{"compound": "trigonal N4 Sc2 Ti3", "space_group": "#164", "method": "r²SCAN", "atomic volume [Å³/atom]": 11}
{"compound": "orthorhombic B2 W1", "space_group": "#59", "method": "PET-OMAD-S (machine-learned potential)", "atomic volume [Å³/atom]": 9, "lab value": "B2 W1 (P6/mmm): volume = 8.03 Å³/atom (diffraction)"}
{"compound": "cubic In", "space_group": "#223", "method": "r²SCAN", "atomic volume [Å³/atom]": 27, "lab value": "In (I4/mmm): volume = 25.49 Å³/atom (diffraction)"}
{"compound": "tetragonal ordered W1.5Mo1.5Rh", "space_group": "#115", "method": "r2SCAN+SOC", "atomic volume [Å³/atom]": 15}
{"compound": "Cs2SrF4", "space_group": "I4/mmm", "system": "at 4 GPa", "method": "MS1", "atomic volume [Å³/atom]": 22}
{"compound": "tetragonal Ag1 N1 Ti2 Zr1", "space_group": "#123", "method": "r²SCAN", "atomic volume [Å³/atom]": 15}
{"compound": "tetragonal Co2 Pd1 Pt5", "space_group": "#139", "system": "+1.2% [001] uniaxial strain", "method": "r²SCAN", "atomic volume [Å³/atom]": 14}
{"compound": "Mg2AlB6", "space_group": "R-3m", "method": "BEEF-vdW", "atomic volume [Å³/atom]": 9}
{"compound": "orthorhombic Nb1 P2 V1", "space_group": "#26", "method": "N12", "atomic volume [Å³/atom]": 14}
{"compound": "V5Pd", "space_group": "Cmmm", "system": "at 3 GPa", "method": "GGA-PBEsol", "atomic volume [Å³/atom]": 13}
{"compound": "tetragonal Cu1 Pt2 W1", "space_group": "#123", "system": "under biaxial strain of -0.75% in the (100) plane", "method": "GGA-PBEsol", "atomic volume [Å³/atom]": 14}
{"compound": "tetragonal Pt2 Rh1 Sn1", "space_group": "#123", "system": "-2.4% [110] uniaxial strain", "method": "r²SCAN", "atomic volume [Å³/atom]": 16}
{"compound": "rhombohedral Al2 Ga2 N7 Sc3", "space_group": "#166", "method": "r²SCAN", "atomic volume [Å³/atom]": 10}
{"compound": "Zr6IrPd", "space_group": "I4/mmm", "method": "GGA-PBEsol", "atomic volume [Å³/atom]": 20}
{"compound": "tetragonal Al1 Hf4 P1", "space_group": "#97", "method": "WC", "atomic volume [Å³/atom]": 18}
{"compound": "orthorhombic Al1 C1 Y1", "space_group": "#63", "method": "GGA-PBEsol", "atomic volume [Å³/atom]": 16}
{"compound": "tetragonal Pd1 Rh2 Zn3", "space_group": "#123", "system": "at a pressure of 8 GPa", "method": "PET-OMAD-S (machine-learned potential)", "atomic volume [Å³/atom]": 13}
{"compound": "monoclinic Cs1 In1 Se1", "space_group": "#12", "method": "rMS-RPBEl", "atomic volume [Å³/atom]": 46}
{"compound": "Na4Br3I", "space_group": "Pm-3m", "method": "HSE", "atomic volume [Å³/atom]": 29}
{"compound": "rhombohedral Al1 As3 Ga3 P1", "space_group": "#160", "system": "at a pressure of 4 GPa", "method": "GGA-PBEsol", "atomic volume [Å³/atom]": 21}
{"compound": "orthorhombic Mo5 Pt1", "space_group": "#65", "method": "HSE", "atomic volume [Å³/atom]": 15}
{"compound": "triclinic H4 Se3 Te1 Tl4", "space_group": "#1", "method": "rVV10", "atomic volume [Å³/atom]": 27}
{"compound": "trigonal Ca2 F6 Sr1", "space_group": "#162", "system": "under biaxial strain of -0.8% in the (0001) plane", "method": "HISS", "atomic volume [Å³/atom]": 17}
{"compound": "monoclinic ordered Ta0.5Nb0.5Pt", "space_group": "#12", "system": "under biaxial strain of +2.4% in the (001) plane", "method": "PET-MAD-S 1.6 (machine-learned potential)", "atomic volume [Å³/atom]": 17}
{"compound": "orthorhombic In2 Na4 P1 Sb1", "space_group": "#38", "method": "GGA-PBEsol", "atomic volume [Å³/atom]": 26}
{"compound": "orthorhombic C3 Hf1 Mo1 Ti1", "space_group": "#44", "method": "HSE12s", "atomic volume [Å³/atom]": 11}
{"compound": "tetragonal As2 Ni1 Pd1 Zn2", "space_group": "#115", "system": "-0.75% [100] uniaxial strain", "method": "BEEF-vdW", "atomic volume [Å³/atom]": 17}
{"compound": "monoclinic Mg2 O3 Zn1", "space_group": "#12", "method": "rigid-ion Morse (force field)", "atomic volume [Å³/atom]": 9}
{"compound": "B4Al2N3P3", "space_group": "C222", "method": "MACE-MPA-0 (machine-learned potential)", "remark": "doubtful: it relaxed to a cell whose proportions differ from the given one's by over 8%", "atomic volume [Å³/atom]": 11}
{"compound": "trigonal H6 In1 Li1 Ru1", "space_group": "#149", "method": "PET-OMat-S (machine-learned potential)", "atomic volume [Å³/atom]": 10}
{"compound": "monoclinic Al1 Nb1 O4", "space_group": "#13", "system": "under biaxial strain of -2% in the (100) plane", "method": "DFT-LDA", "atomic volume [Å³/atom]": 10}
{"compound": "tetragonal Co1 Sn2", "space_group": "#140", "system": "+2.4% [100] uniaxial strain", "method": "r²SCAN", "atomic volume [Å³/atom]": 18, "lab value": "unstrained Co1 Sn2 (I4/mcm): volume = 18.42 Å³/atom (diffraction)"}